orthorhombic ZrTi<sub>3</sub>Ge<sub>2</sub> (Fmm2) / r2SCAN meta-GGA / volume: 17.2 Å³/atom
trigonal SrPbTeO<sub>6</sub> (P312) / HSE06 hybrid DFT / lattice constant a: 5.438 Å / lattice constant c: 5.342 Å
InGaAsSb (P3m1), Cd substituting for In, 1 in 9 / r2SCAN meta-GGA / substitution energy: 0.60 eV
Sc<sub>2</sub>Sb<sub>2</sub>Se<sub>3</sub>Te<sub>3</sub>, two-dimensional crystal / HSE06 hybrid DFT / calculated widest gap near the Fermi level: 1.238 eV / calculated gap between filled and empty levels: 1.238 eV
τ-Co<sub>20</sub>Al<sub>3</sub>B<sub>6</sub> / DFT-LDA / density of states within about 0.4 eV of the Fermi level: 1.107 states/eV per atom / spin polarisation near the Fermi level: -43.20 % / largest spin moment on one atom: 1.103 μB; vs experiment: ordered moment = 0.6 μB (for Co, thermomagnetic measurement)
FeAlGe (P42/mmc), Cu substituting for Fe, 1 in 8 / DFT (PBEsol) / substitution energy: 0.84 eV
tetragonal Ag<sub>2</sub>CuTiS<sub>4</sub> (I-42m), Sc<sub>Ti</sub>, 1/4 substitution / DFT-LDA / density of states within about 0.4 eV of the Fermi level: 0.614 states/eV per atom
trigonal Ba<sub>2</sub>MgF<sub>6</sub> (P-3m1), H<sub>F</sub>, 1/18 substitution / TASK / calculated widest gap near the Fermi level: 7.459 eV / calculated gap between filled and empty levels: 7.459 eV
triclinic Sr<sub>8</sub>Si<sub>3</sub>GeO<sub>16</sub> (P1) / AM05 (remark: doubtful: it includes the strain energy of another functional's geometry) / energy of formation: -3.04 eV/atom
TlCdCrCl6 (P312), (11-20) surface, 9.7 Å film / optB88-vdW / largest spin moment on one atom: 2.792 μB
orthorhombic Cu<sub>4</sub>SiGe (Imma) / r2SCAN meta-GGA / volume: 13.1 Å³/atom
tetragonal Zr<sub>2</sub>Ge (101) surface (I4/mcm), film thickness 10.4 Å / DFT-LDA / work function: 3.28 eV
PdTe2 (Pa-3), Cl substituting for Te, 1 in 16 / DFT (PBEsol) (remark: doubtful: it includes the strain energy of another functional's geometry) / substitution energy: 0.24 eV
tetragonal Ti<sub>2</sub>IrRh<sub>9</sub> (P4/mmm), neutral Ti<sub>Ir</sub>, 48-atom host supercell, chemical potentials taken from the elemental phases / MS-PBEl (remark: doubtful: it includes the strain energy of another functional's geometry) / defect formation energy: -2.93 eV
tetragonal TaNbWMo (110) surface (P4mm), film thickness 11.3 Å / TM / density of states within about 0.2 eV of the Fermi level: 0.823 states/eV per atom
orthorhombic LaGaO3 (Pnma), Y substituting for La, 1 in 8 / PET-OMat-S (machine-learned potential) / substitution energy: 0.10 eV
W2AlInO8 (Cm) / HSE06 hybrid DFT / density: 8.131 g/cm³ / mean distance to the nearest neighbour: 1.933 Å / lattice constant a: 9.313 Å / lattice constant b: 5.930 Å / lattice constant c: 4.723 Å / β of the conventional cell: 93.25 °
tetragonal ZrCoBC (P4/nmm) / optB86b-vdW (remark: doubtful: it includes the strain energy of another functional's geometry) / energy of formation: -0.70 eV/atom
Ti2Co, (001) film, about 10 Å thick ({100} on the underlying cubic axes) / PBEsol+DMFT / largest lasting moment of a d shell in the paramagnet: 0.321 μB / largest instantaneous moment of a d shell: 1.677 μB / mass enhancement of the quasiparticles: 1.345
CdSbO2Cl (P21/m), (010) surface, 8.0 Å film / HSE06 hybrid DFT / electron affinity: 3.11 eV
InGaN2 (Pm), Cd substituting for Ga (site 2 of 3), 1 in 6 / r2SCAN meta-GGA / substitution energy: 3.44 eV
hexagonal Nb<sub>7</sub>C<sub>3</sub>N<sub>4</sub> (P-6m2), B<sub>C</sub> (site 2 of 2), 11.1% B-doped / r2SCAN meta-GGA / density of states within about 0.4 eV of the Fermi level: 0.479 states/eV per atom
orthorhombic In<sub>3</sub>AlAs<sub>2</sub>Sb<sub>2</sub> (Pmm2), Se<sub>As</sub> (next to 4 In), 1/8 substitution / r2SCAN+SOC (remark: doubtful: it includes the strain energy of another functional's geometry) / substitution energy: 0.12 eV
rhombohedral Cd<sub>3</sub>ZnS<sub>3</sub>Te (11-20) surface (R3m), film thickness 12.4 Å / PBEsol+D3(BJ) / calculated band gap: 1.12 eV